First-principles data

DFT-r2SCAN gives TaV7 (space group I4/mmm) an average volume per atom of 14 Å^3/atom. MACE-MPA-0 (machine-learned potential) predicts that CaRh2Sn7 (space group I4/mmm) has a heat of formation of -0.4 eV/atom. In experiments on ZnFe2O4 (Fd-3m), the bulk modulus is 174 GPa (powder, synchrotron X-ray diffraction in He or Ne). SevenNet-l3i5 (machine-learned potential) gives ZnFe2O4 (space group Imma) a bulk modulus B0 of 138 GPa. PET-OMAD-S (machine-learned potential) predicts that ZrTa3Pt2Ge4 (space group Cm) has an average volume per atom of 17 Å^3/atom. DFT-PBEsol gives BaAg2ZnSi (space group Imm2) an average volume per atom of 22 Å^3/atom. Measurements on LaCuO2 (R-3m) find a volume of 18.10 Å³/atom (diffraction). DFT-r2SCAN gives LaCuO2 (space group P63/mmc) an average volume per atom of 18 Å^3/atom. BLYP predicts that LaInSeTe (space group R3m) has a heat of formation of -1.4 eV/atom. DFT-r2SCAN gives LiCd2GaSe4 (space group I-4) a bulk modulus B0 of 46 GPa. SevenNet-0 (machine-learned potential) gives V4N (space group Pm-3m) (remark: without LO-TO splitting) a highest optical phonon frequency at Γ of 529 cm⁻¹. DFT-PBEsol gives HfCrNb2C4 (space group C2/m) (antiferromagnetic order between adjacent (001) planes) a theoretical energy gap of 0.0 eV. r2SCAN+SOC gives Mo4Pt5Pd (space group P4/mmm) an average volume per atom of 15 Å^3/atom. DFT-PBEsol gives double perovskite Cs2AgAuCl6 (space group I4/mmm) (ε = +2.4% along [001], all other strain components zero) a theoretical energy gap of 0.6 eV. DFT-r2SCAN predicts that Y2AsPO6 (space group R3m) has a heat of formation of -2.8 eV/atom. vdW-DF2 predicts that Cu3AgAl3 (space group P1) (ordering with P1 symmetry, 50% of pairs unlike) has a density of states N(E) averaged over approximately EF ± 0.4 eV of 0.304 states/eV per atom. DFT (LDA) gives double perovskite Sr2CrSbO6 (space group C2/m) (FM configuration) an average volume per atom of 12 Å^3/atom. BEEF-vdW predicts that ordered Sr0.5Ca0.5Sn2 (space group P2/m) has a theoretical energy gap of 0.0 eV.